Calculated properties

crystal; symmetry; system; theory; result; measured
tetragonal Sr2NiPt3Al4; P-4m2, #115; (101) slab, a half-occupied layer of Sr termination above PtAl and, on the other side, a half-occupied layer of Sr termination above NiAl; r²SCAN; "surface energy γ̄ (mean of top and bottom surfaces) 1.17 J/m^2; mean direction-averaged surface stress (tensile positive) 1.4 N/m"; -
Y6Bi2SbTe3; C2/m; (001) surface, ending in half a plane of Y over Te and Y and, on the other side, ending in half a plane of Y over Bi; r²SCAN+rVV10; "surface energy γ̄ (mean of top and bottom surfaces) 1.16 J/m^2; mean direction-averaged surface stress (tensile positive) 0.6 N/m"; -
orthorhombic ZnSnAsP; I212121, #24; Sb substitutional on Sn; r²SCAN with HSE06 band edges; "number of singly occupied orbitals in the +1 charge state 0.00; number of singly occupied orbitals in the 0 charge state 1"; -
rhombohedral barium manganese carbonate; R-3, #148; (01-12) slab, O termination above C, O, O and BaMn, from the bulk band edges; r²SCAN+U; electron affinity 2.23 eV; -
orthorhombic MgZnPtO4; Imma, #74; (001) slab, Zn termination above 2 O, from the bulk band edges; HSE06; ionization potential (IP) 5.64 eV; -
PtSn4; Ccce; (001) surface, ending in 2 Sn over Pt; r²SCAN; vacuum work function 4.36 eV; PtSn4 (orthorhombic PtSn4, Ccce): work function 4.7 eV (film, (010) face, photoemission secondary electron cut-off)
monoclinic Dy2OS2; P21/c, #14; O self-interstitial, under the most favorable growth conditions for the defect; r²SCAN with HSE06 band edges; energy of defect formation with the Fermi level at the gap centre 1.86 eV; -
X1-LSO; -; C substitutional on O, on the 4e position, fractional coordinates 0.29, 0.06, 0.3; r²SCAN with HSE06 band edges; "(4+/3+) charge transition level above the VBM 1.37 eV; (4+/3+) charge transition level below the CBM 4.98 eV; (3+/2+) charge transition level above the VBM 2.11 eV; (3+/2+) charge transition level below the CBM 4.24 eV; (1-/2-) charge transition level above the VBM 4.26 eV; (1-/2-) charge transition level below the CBM 2.08 eV"; -